Simulation summary

Crystal; Symmetry; Case; experiment; Theory; Remark; Result
monoclinic La2Si2O7; C2/m, #12; -; -; r²SCAN+D4; -; E_form -3.47 eV atom⁻¹
trigonal Cu2CaAsSb; P3m1, #156; -; -; HSE06; -; density of states N(E) averaged over approximately E_F ± 0.4 eV 0.358 states/eV per atom
cubic InCuAuHf(110); F-43m, #216; 9.2 Å film; -; PBEsol; -; density of states N(E) averaged over approximately E_F ± 0.2 eV 0.472 states/eV per atom
Hf3Ta3W2C8; P2/m; -; -; r²SCAN+SOC; -; density of states N(E) averaged over approximately E_F ± 0.4 eV 0.286 states/eV per atom
Sc3Ni8In; P3m1; neutral Ni vacancy (site 1 of 4), 36-atom cell; -; HSEsol; -; density of states N(E) averaged over approximately E_F ± 0.4 eV 0.464 states/eV per atom
CoPt2Ni; R-3m; (11-20) surface, 8.0 Å film; -; HISS; -; work function 4.56 eV
tetragonal TiZr2HfN4(110); P4mm, #99; 11.2 Å film; -; MS-PBEl; doubtful: it includes the strain energy of another functional's geometry; surface energy per unit area 1.29 J/m^2
A15 RhCr3; -; Rh-site Fe, 1 in 8; -; r2SCAN; doubtful: the cells may be in different spin or electronic states, so their differences needn't come from the stated change; substitutional energy -4.79 eV
rhombohedral Pt3Hf2Mg2; R-3m, #166; -; -; optB88-vdW; -; density of states N(E) averaged over approximately E_F ± 0.4 eV 0.450 states/eV per atom
WMoS2Se2; P2/m; sheet, 2 layers; WMoS2Se2 (alloy, P63/mmc): optical gap = 1.74 eV (nanostructure, UV-Vis absorbance); rVV10; -; calculated energy band gap 0.92 eV
SrNiAs2; Cmcm; (100) surface, 8.7 Å film; -; vdW-DF; -; work function 2.90 eV
orthorhombic Al6Cu3Ni2Co; Cmmm, #65; Al-site Cd (8-fold site), 16.7% Cd; -; PBEsol; -; "density of states N(E) averaged over approximately E_F ± 0.4 eV 0.340 states/eV per atom; net magnetic moment of the simulation cell (spin only) 0.000 μ_B; largest on-site spin moment 0.000 μ_B"